First-principles data

When the Pb$_{\mathrm{Ga}}$ defect (site 2 of 3) in GaAlO$_{3}$ (Cm) (1 out of 9) is calculated with DFT (PBEsol), the calculated largest energy gap near the Fermi level is 1.477 eV and the calculated HOMO-LUMO energy gap ΔE$_{HL}$ is 0.000 eV. As measured, GaAlO3 (alloy, R-3c) has a band gap of 6.45 eV (film, XPS energy-loss onset).
When a neutral K vacancy in K2SiH6 (P-3m1) (54-atom cell) is calculated with hybrid DFT (HSE06) (remark: doubtful: the moment doesn't fit the electron count, so bands are partly filled on this k-mesh), the calculated largest energy gap near the Fermi level is 2.706 eV, the calculated HOMO-LUMO energy gap ΔE$_{HL}$ is 0.000 eV, the total magnetic moment per cell is 0.502 μ_B and the highest spin magnetic moment among all atomic sites is 0.013 μ_B.
We ran evGW@r2SCAN on ordered LaTa$_{0.5}$Nb$_{0.5}$O$_{4}$ (P2) and found that its calculated largest energy gap near the Fermi level is 6.129 eV and its calculated HOMO-LUMO energy gap ΔE$_{HL}$ is 6.129 eV.
When Ta2GeO6 (Cc) is calculated with DFT (r2SCAN), the calculated largest energy gap near the Fermi level is 2.666 eV and the calculated HOMO-LUMO energy gap ΔE$_{HL}$ is 2.666 eV.